GGA-PBEsol predicts that V5GeSi2(213) surface [I4/mcm] has a work function of 4.40 eV.
When LuAg4 (I4/m) is measured, the volume is 18.50 Å³/atom (diffraction). r²SCAN gives LuAg4 [I4/m] a volume of 18.6 Å³/atom.